First-principles data

PET-OMAD-S (machine-learned potential) run on ordered In0.2Al0.8As0.8Sb0.2 [#44] finished: bulk modulus B_0 = 60 GPa
DFT-HSE06 run on ordered CuGa0.5Al0.5 [#12] finished: electronic density of states near the Fermi level (within about 0.2 eV) = 0.236 states/eV per atom, avg. Fermi velocity v_F = 11.00 10⁵ m/s, polycrystalline shear modulus in the Voigt-Reuss-Hill approximation = 19.43 GPa, Hill-averaged Young's modulus = 54.68 GPa, Hill-averaged Poisson ratio = 0.407, longitudinal wave speed c_L in a polycrystal = 4.295 km s⁻¹
PET-MAD-S 1.6+D3(BJ) (machine-learned potential) run on HBr phase III [Cmc21], at 1.5 GPa (remark: without LO-TO splitting) finished: top zone-centre optical mode = 2248 cm^-1
AM05 run on Y4SbS3 [#139] (remark: doubtful: the average over energy may be far from the value at the Fermi level itself, and can even change the other way) finished: electronic density of states near the Fermi level (within about 0.2 eV) = 0.430 states/eV per atom
WC run on Zr2VRe [#166] (remark: doubtful: it includes the strain energy of another functional's geometry) finished: formation enthalpy = -0.1 eV/atom
optB88-vdW run on Sc2NiZn [#225] finished: volume = 17 A^3/atom
PET-MAD-S 1.6 (machine-learned potential) run on Ti3Mo3Ge2Si [#189], under uniaxial strain of +1% in the [0001] direction (remark: without LO-TO splitting) finished: top zone-centre optical mode = 432 cm^-1
DFT-PBEsol run on CaCdO2 [#62] (remark: doubtful) finished: relative permittivity ε_r (electronic contribution, averaged over directions) = 5.260, zero-frequency electronic refractive index (directional average) = 2.293
DFT-r2SCAN run on RbCd2BO3Br2 [#155] finished: volume = 27 A^3/atom
r²SCAN+rVV10 run on ordered Mg0.4Cd0.6Se [#119] finished: computed electronic band gap = 1.8 eV
PBE0-1/3 run on GaAl2P2As [#156], under 1.5 GPa finished: computed min. direct gap = 3.912 eV
PET-OMat-S (machine-learned potential) run on BeZnS2 [#115], under 6 GPa finished: orientation-averaged phonon thermal conductivity at 300 K = 31.50 W m-1 K-1, in-plane (⊥ c) lattice thermal conductivity at 300 K = 35.57 W m-1 K-1, c-axis lattice thermal conductivity at 300 K = 23.36 W m-1 K-1, orientation-averaged phonon thermal conductivity at 300 K for isotopically pure material = 35.10 W m-1 K-1
DFT-r2SCAN run on ordered Y2S2.5Te0.5 [#12], at the lattice parameters of Bi4S5Te finished: ⟨d_NN⟩ = 2.750 Å, average of the 6 shortest interatomic distances from the Y site = 2.893 Å
DFT-PBEsol run on Ca2InO3F [#129] finished: computed min. direct gap = 3.144 eV
DFT-r2SCAN run on Mg5ZnSe [#123] finished: formation enthalpy = -0.2 eV/atom
DFT-r2SCAN run on MnFeAl2 [#123], +1% biaxial strain parallel to (100) finished: magnetization M = 1.3 μ_B/atom; vs experiment: unstrained MnFeAl2 (alloy, Pm-3m): saturation moment per atom 0.4725 μB (5 K, vibrating sample magnetometry)
DFT-r2SCAN run on Cu6SnWSe4S4 [Imm2] (remark: without LO-TO splitting) finished: top zone-centre optical mode = 426 cm^-1
r²SCAN+rVV10 run on Y2CoGe3 [#8] finished: volume = 19 A^3/atom
AM05 run on CrPdNi4 [#216], at the lattice parameters of WPdNi4 finished: magnetization M = 0.3 μ_B/atom
DFT-HSE06 run on MoPb2 [#140] finished: Debye temperature from elastic constants = 287.4 K
DFT-PBEsol run on LaMn2AlGaGe [#99] finished: D_calc = 6.474 g/cm3, ⟨d_NN⟩ = 2.461 Å, a = 4.232 Å, unit cell dimension c = 5.988 Å, average of the 4 shortest interatomic distances from the Ge site = 2.247 Å
DFT-r2SCAN run on CuBiW2O8 [P1], -1% biaxial strain in the (001) plane finished: lowest optical-branch frequency at the BZ center (negative for an imaginary mode) = 35.78 cm^-1, relative permittivity ε_r (electronic contribution, averaged over directions) = 6.064, zero-frequency electronic refractive index (directional average) = 2.463
rVV10 run on Y2N [#166] finished: volume = 21 A^3/atom
DFT-PBEsol run on TiNbRh2Pt2Zn2 [#21] finished: lowest optical-branch frequency at the BZ center (negative for an imaginary mode) = 89.77 cm^-1
DFT-PBEsol run on CsYHgF6 [#149] (remark: without LO-TO splitting) finished: top zone-centre optical mode = 441 cm^-1
RPA@PBEsol run on NbZr2 [P6/mmm] (remark: doubtful: it includes the strain energy of another functional's geometry) finished: formation enthalpy = 0.2 eV/atom
PET-OMat-S (machine-learned potential) run on WZn7 [Fm-3m] finished: longitudinal wave speed c_L in a polycrystal = 4.636 km s⁻¹, S-wave velocity of the polycrystalline material = 2.502 km s⁻¹, Debye temperature from elastic constants = 337.7 K
DFT-HSE06 run on InGa2AlSb4 [P3m1] (remark: without LO-TO splitting) finished: top zone-centre optical mode = 324 cm^-1
r²SCAN+SOC run on FeB-type HfSi [Pnma] finished: electronic density of states near the Fermi level (within about 0.2 eV) = 0.186 states/eV per atom, total-energy difference E − E_Cmcm = -4.08 meV per atom
DFT-HSE06 run on ZrTa2C [#65], -1% biaxial strain parallel to (001) finished: volume = 16 A^3/atom
DFT-PBEsol run on Ba2CaGaO [P4/mmm] finished: volume = 28 A^3/atom
DFT-r2SCAN run on CrSn2 [#139] finished: a = 3.493 Å, unit cell dimension c = 9.118 Å, D_calc = 8.640 g/cm3, ⟨d_NN⟩ = 2.824 Å, average distance d_avg from Sn to the 14 nearest atoms = 3.100 Å